First-principles data

| Compound | Symmetry | System | Functional | Remark | Result | experiment |
|---|---|---|---|---|---|---|
| T′-phase Nd2CuO4 | - | - | PBE | - | magnetic moment 0.81 Bohr magnetons per atom | - |
| Ru3Rh | Pm-3m | +1% biaxial strain in the (110) plane | PBEsol | - | lowest q = 0 optical phonon frequency ν_opt (minus sign if imaginary) 105.7 cm-1 | - |
| InSbSe3 | R3m, #160 | - | LDA | - | theoretical bandgap energy 0.31 eV | InSbSe3 (Pnma): band gap 0.92 eV (optical measurement) |
| Ge2BiSb3Se8 | Pm, #6 | - | r2SCAN+rVV10 | - | enthalpy of formation -0.08 eV/atom | - |
| In2Ga2SSe3 | P3m1, #156 | -3% uniaxial strain along [11-20] | LDA | doubtful: it includes the strain energy of another functional's geometry | E_strained − E_unstrained -0.305 meV atom⁻¹ | - |
| BaSi2 | P6/mmm, #191 | - | RPBE | - | DOS within ~0.2 eV of E_F 0.655 states/eV per atom | - |
| In2O3 | P-4m2, #115 | - | PBEsol | without LO-TO splitting | top zone-centre optical mode 598 cm-1 | In2O3 (cubic bixbyite, Ia-3): highest zone-centre phonon 628 cm⁻¹ (powder, 300 K, Raman scattering) |
| BaSrTi2O6 | P4/mmm, #123 | -0.8% uniaxial strain along [001] | rigid-ion Morse (force field) | - | E_strained − E_unstrained 0.387 meV atom⁻¹; uniaxial normal stress (compression negative) -1.238 GPa | - |